DFT results

Zn0.67Mg0.33O with 2.08% cation-site Ge doping compensated by 2.08% cation-site vacancies in the layered-hexagonal (h-BN-type) phase, layers held planar, fully relaxed Zn30Mg16GeO48 supercell, one special quasi-random structure by r²SCAN+rVV10 (remark: not checked against measurements) => cell parameter a 3.438 Å, cell length c 4.328 Å
Lu-doped rocksalt AlN with 25% of the cation sites substituted, fully relaxed Al36Lu12N48 supercell, one special quasi-random structure by DFT-r2SCAN (remark: not checked against measurements) => cell parameter a 4.267 Å
anatase-phase TiO2 in which 1 Y and 1 V replace Ti atoms in a cell of 8 formula units, lowest arrangement found, stress-free, space group Cmm2, the ideal anatase cell's axes a ≤ b by DFT (LDA) (remark: not checked against measurements; functionals give different space groups) => lattice parameter along the a axis 3.668 Å, unit cell parameter b 3.789 Å, unit-cell dimension c 10.130 Å, unit-cell volume per formula unit (V/Z) 35.20 Å^3
Si-doped, O-deficient polar orthorhombic Pca2_1 HfO2 with Si on 3.12% of cation sites and uncompensated vacancies on 3.12% of O sites, fully relaxed Hf31SiO62 supercell, one special quasi-random structure by DFT-HSE06 (remark: not checked against measurements) => cell parameter a 5.244 Å, b-axis lattice parameter 5.012 Å, cell length c 5.025 Å
AlN (wurtzite), Y content 8.33% of cation sites, (0001) thin film under 0% biaxial strain, one quasirandom Al44Y4N48 supercell by DFT (LDA) (remark: not checked against measurements) => cell parameter a 3.149 Å, cell length c 4.984 Å
polar orthorhombic (Pca21) ZrO2 with Ce on 6.25% of the cation sites, (111) film at +1% biaxial strain, one quasi-random Zr30Ce2O64 cell by DFT-PBEsol (remark: not checked against measurements) => cell parameter a 5.294 Å, b-axis lattice parameter 5.100 Å, cell length c 5.116 Å
AlB2-type ZrB2 (P6/mmm) by RPBE => unit-cell edge length a 3.187 Å, cell length c 3.561 Å [measured: a = 3.162, c = 3.523 Å (AlB2 type)]
Zn/Ti co-substituted wurtzite AlN with cation-site fractions of 8.33% Zn and 8.33% Ti, (0001) thin film under +3% biaxial strain, one quasirandom Al40Zn4Ti4N48 supercell by r²SCAN+rVV10 (remark: not checked against measurements) => cell parameter a 3.232 Å, cell length c 4.872 Å
Mg/W co-substituted wurtzite AlN with cation-site fractions of 25% Mg and 8.33% W, fully relaxed Al32Mg12W4N48 supercell, one special quasi-random structure by DFT-PBEsol (remark: not checked against measurements) => cell parameter a 3.215 Å, cell length c 5.046 Å
wurtzite AlN with Sr on 8.33% of the cation sites and Ti on 8.33% of the cation sites, stress-free, one quasi-random Al40Sr4Ti4N48 cell by DFT-HSE06 (remark: not checked against measurements) => cell parameter a 3.193 Å, cell length c 5.057 Å
NaCl-type GaN with 8.33% Ca and 8.33% Si substitution on the cation sublattice, fully relaxed Ga40Ca4Si4N48 supercell, one special quasi-random structure by DFT-r2SCAN (remark: not checked against measurements) => cell parameter a 4.283 Å
Sn-substituted rutile TiO2 (1 Sn_Ti per 8-f.u. cell), Cm phase, epitaxially strained in the (110) plane to match RuO2, ideal rutile parent axes ordered a ≤ b by DFT-PBEsol (remark: not checked against measurements) => lattice parameter along the a axis 4.528 Å, unit cell parameter b 4.528 Å, unit-cell dimension c 3.094 Å, unit-cell volume per formula unit (V/Z) 31.70 Å^3, maximum deviation of the cell angles from 90° 1.3 deg
Heusler LiNi2Sn by RPBE (remark: the lattice has imaginary phonons at 295 K in one or more functionals) => unit-cell edge length a 6.0716 Å [measured: a = 5.963 Å (diffraction)]
AlN in the flat-layer P6_3/mmc-type hexagonal structure (planarity imposed), with Be on 12.5% and Si on 12.5% of cation sites, fully relaxed Al36Be6Si6N48 supercell, one special quasi-random structure by DFT (LDA) (remark: not checked against measurements) => cell parameter a 3.212 Å, cell length c 4.111 Å
anatase TiO2 supercell of 16 formula units with 1 La and 1 Ta substituting for Ti, lowest-energy configuration found, zero stress, space group C2, axes of the ideal anatase cell with a ≤ b by r²SCAN+rVV10 (remark: not checked against measurements) => lattice parameter along the a axis 3.796 Å, unit cell parameter b 3.796 Å, unit-cell dimension c 10.029 Å, unit-cell volume per formula unit (V/Z) 36.13 Å^3, maximum deviation of the cell angles from 90° 0.2 deg
B3-type GaN with cation-site occupancies of 25% Zn and 25% Zr, fully relaxed Ga24Zn12Zr12N48 supercell, one special quasi-random structure by DFT-r2SCAN (remark: not checked against measurements) => cell parameter a 4.646 Å
ZB Al0.83Sc0.17N containing 2.08% indium (cation basis), fully relaxed Al39Sc8InN48 supercell, one special quasi-random structure by DFT-r2SCAN (remark: not checked against measurements) => cell parameter a 4.466 Å
C15 Al2Sc (Fd-3m) by DFT-PBEsol => unit-cell edge length a 7.526 Å [measured: a = 7.58 Å (powder XRD)]
(Be, O)-codoped rock-salt Al0.67Sc0.33N with 8.33% of the cations replaced by Be and 8.33% of the anions by O, fully relaxed Al28Sc16Be4N44O4 supercell, one special quasi-random structure by DFT (LDA) (remark: not checked against measurements) => cell parameter a 4.171 Å
perovskite-type SrTiO3 in which niobium replaces 1 of the titanium atoms and nitrogen replaces 1 of the oxygen atoms in 4 formula units, lowest-energy config. found, stress = 0, SG P4, pseudocubic a ≤ b ≤ c by r²SCAN+rVV10 (remark: not checked against measurements) => lattice parameter along the a axis 3.898 Å, unit cell parameter b 3.898 Å, unit-cell dimension c 4.015 Å, unit-cell volume per formula unit (V/Z) 61.00 Å^3, mean octahedron–anion–octahedron bond angle 169.9 deg
wurtzite AlN with Mg on 12.5% of the cation sites and Mo on 4.17% of the cation sites, stress-free, one quasi-random Al40Mg6Mo2N48 cell by r²SCAN+rVV10 (remark: not checked against measurements) => cell parameter a 3.157 Å, cell length c 4.992 Å
epsilon-H2Hf by RPBE => unit-cell edge length a 3.511 Å, cell length c 4.341 Å [measured: a = 3.478, c = 4.361 Å (diffraction)]
Sr-doped rutile TiO2 with 1 Sr replacing Ti and 2 interstitial H per 8 formula units, space group Cm, lowest-energy configuration sampled, fully relaxed at zero pressure, a ≤ b in the parent rutile frame by DFT-PBEsol (remark: not checked against measurements; the rutile cell is partly reconstructed) => lattice parameter along the a axis 4.867 Å, unit cell parameter b 5.070 Å, unit-cell dimension c 2.982 Å, unit-cell volume per formula unit (V/Z) 36.23 Å^3, maximum deviation of the cell angles from 90° 10.0 deg
B2 AuZn (Pm-3m) by DFT-r2SCAN (remark: the lattice has imaginary phonons at 295 K in one or more functionals) => unit-cell edge length a 3.1486 Å [measured: a = 3.152 Å (CsCl type (B2))]